DFT results

formula & space group & experiment & method & calculated Eg [eV] \\
\hline
Cu₂Te₄TiZn & No. 111 & - & HSE06 & 1.92 \\
CoLaS & No. 216 & - & HSE06 & 1.09 \\
CsGeS₄Sb & No. 4 & - & r2SCAN+rVV10 & 2.25 \\
Cd₃O₄Sr & No. 167 & - & PBE0 & 1.69 \\
HfInO₁₂Rb₂V₃ & No. 198 & - & r2SCAN+U & 3.70 \\
CaCdO2 & R-3m & Cd0.5Ca0.5O (alloy, Fm-3m): optical gap = 2.83 eV & HSE06 & 3.36 \\
PtZn2Si & I-42d & - & r2SCANh & 0.00 \\
CuPt3O4 & Cmmm & - & HSE06 & 0.00 \\
Bi₂GeO₅ & No. 36 & Bi2GeO5 (orthorhombic, Cmc21): optical gap = 3.35 eV (powder, nanostructure, from absorption edge near 370 nm, nanosheet microflowers, UV-vis diffuse reflectance) & HSE06 & 3.76 \\
RuSn₂ & No. 64 & - & HSE06 & 0.00 \\
2H ε-GaSe & - & band gap = 2.0 eV (300 K) & DD-r2SCANH with spin-orbit coupling & 1.89 \\
Bi₂ClIO₂ & No. 99 & Bi2ClIO2 (alloy, P4/nmm): band gap = 1.86 eV (optical absorption edge) & DD-r2SCANH with spin-orbit coupling & 2.29 \\
MnGeO4 & P2/c & - & HSE06 & 2.94 \\
TaWSi4 & P4/nmm & - & r2SCAN & 0.00 \\
GeAs2 & Pmc21 & GeAs2 (orthorhombic GeAs2 type, Pbam): band gap = 1.06 eV & HSE06 & 1.76 \\
Rb6ZnTl6Sn6 & R-3 & - & HSE06 & 0.65 \\